SrH<sub>2</sub>F<sub>4</sub> (Fddd) by TPSSh → photon energy at which the absorption coefficient reaches 10 μm⁻¹ 10.01 eV, power reflection coefficient at 589 nm 2.518 %, refractive index at 589 nm 1.377, Im(ñ) at 589 nm 0.000, refractive index at 193 nm 1.433, Im(ñ) at 193 nm 0.000
GaAgMg<sub>2</sub>Se<sub>4</sub> (I-42m) by r2SCAN → photon energy at which the absorption coefficient reaches 10 μm⁻¹ 2.987 eV, power reflection coefficient at 589 nm 21.18 %, refractive index at 589 nm 2.702, Im(ñ) at 589 nm 0.085, refractive index at 193 nm 2.487, Im(ñ) at 193 nm 1.623
β-magnesium molybdate by r2SCAN → photon energy at which the absorption coefficient reaches 10 μm⁻¹ 4.394 eV, power reflection coefficient at 589 nm 12.48 %, refractive index at 589 nm 2.093, Im(ñ) at 589 nm 0.000, refractive index at 193 nm 2.021, Im(ñ) at 193 nm 0.683 [lab value: refractive index = 1.83 (powder, at 589 nm, middle principal value, grain immersion in white light)]
KOsF<sub>6</sub> (potassium hexafluoroosmate(V)) (R-3m) by HSE06 → photon energy at which the absorption coefficient reaches 10 μm⁻¹ 5.930 eV, power reflection coefficient at 589 nm 5.284 %, refractive index at 589 nm 1.597, Im(ñ) at 589 nm 0.000, refractive index at 193 nm 2.403, Im(ñ) at 193 nm 0.758
SrTe<sub>3</sub> (P-42<sub>1</sub>m) by PBEsol → photon energy at which the absorption coefficient reaches 10 μm⁻¹ 1.088 eV, power reflection coefficient at 589 nm 58.80 %, refractive index at 589 nm 4.870, Im(ñ) at 589 nm 3.582, refractive index at 193 nm 1.320, Im(ñ) at 193 nm 1.943
Sr2Sb2O2Se3 (C2/m) by HSE06 → photon energy at which the absorption coefficient reaches 10 μm⁻¹ 1.853 eV, power reflection coefficient at 589 nm 39.66 %, refractive index at 589 nm 4.191, Im(ñ) at 589 nm 0.914, refractive index at 193 nm 1.815, Im(ñ) at 193 nm 1.304
CuLaBaS<sub>3</sub> (Cmcm) by HSE06 → photon energy at which the absorption coefficient reaches 10 μm⁻¹ 3.812 eV, power reflection coefficient at 589 nm 18.67 %, refractive index at 589 nm 2.522, Im(ñ) at 589 nm 0.000, refractive index at 193 nm 2.643, Im(ñ) at 193 nm 1.213
PbSr<sub>2</sub>S<sub>3</sub> (C2/c) by r2SCAN → photon energy at which the absorption coefficient reaches 10 μm⁻¹ 3.133 eV, power reflection coefficient at 589 nm 21.75 %, refractive index at 589 nm 2.748, Im(ñ) at 589 nm 0.000, refractive index at 193 nm 1.703, Im(ñ) at 193 nm 1.402
SnInO<sub>3</sub> (P-31m) by r2SCAN → photon energy at which the absorption coefficient reaches 10 μm⁻¹ 3.080 eV, power reflection coefficient at 589 nm 14.53 %, refractive index at 589 nm 2.214, Im(ñ) at 589 nm 0.174, refractive index at 193 nm 1.606, Im(ñ) at 193 nm 0.729
Fe<sub>2</sub>Ge<sub>8</sub>As<sub>3</sub>P<sub>5</sub> (P1) by HSE06 → photon energy at which the absorption coefficient reaches 10 μm⁻¹ 2.708 eV, power reflection coefficient at 589 nm 37.99 %, refractive index at 589 nm 4.214, refractive index at 193 nm 2.328, Im(ñ) at 193 nm 3.421
ordered MgSb<sub>0.5</sub>As<sub>1.5</sub> (Cmc2<sub>1</sub>) by r2SCAN → photon energy at which the absorption coefficient reaches 10 μm⁻¹ 1.469 eV, power reflection coefficient at 589 nm 33.23 %, refractive index at 589 nm 3.267, Im(ñ) at 589 nm 1.169, refractive index at 193 nm 1.595, Im(ñ) at 193 nm 2.094
delafossite LaCuO2 (R-3m) by PBEsol → photon energy at which the absorption coefficient reaches 10 μm⁻¹ 2.829 eV, power reflection coefficient at 589 nm 18.78 %, refractive index at 589 nm 2.530, Im(ñ) at 589 nm 0.000, refractive index at 193 nm 2.002, Im(ñ) at 193 nm 0.876
BaBiCuS3 (Cmcm) by PBEsol → photon energy at which the absorption coefficient reaches 10 μm⁻¹ 1.977 eV, power reflection coefficient at 589 nm 35.01 %, refractive index at 589 nm 3.814, Im(ñ) at 589 nm 0.546, refractive index at 193 nm 1.393, Im(ñ) at 193 nm 1.947
InYBi<sub>2</sub>O<sub>6</sub> (Pc) by TPSSh → photon energy at which the absorption coefficient reaches 10 μm⁻¹ 4.111 eV, power reflection coefficient at 589 nm 16.07 %, refractive index at 589 nm 2.338, Im(ñ) at 589 nm 0.000, refractive index at 193 nm 2.280, Im(ñ) at 193 nm 1.394
In<sub>2</sub>Sc<sub>3</sub>LuF<sub>14</sub> (Imm2) by PBEsol → photon energy at which the absorption coefficient reaches 10 μm⁻¹ 4.447 eV, power reflection coefficient at 589 nm 8.343 %, refractive index at 589 nm 1.812, Im(ñ) at 589 nm 0.000, refractive index at 193 nm 1.685, Im(ñ) at 193 nm 0.306
InAl4Sb5 (Imm2) by MGGAC → photon energy at which the absorption coefficient reaches 10 μm⁻¹ 2.921 eV, power reflection coefficient at 589 nm 28.95 %, refractive index at 589 nm 3.329, Im(ñ) at 589 nm 0.003, refractive index at 193 nm 1.017, Im(ñ) at 193 nm 2.394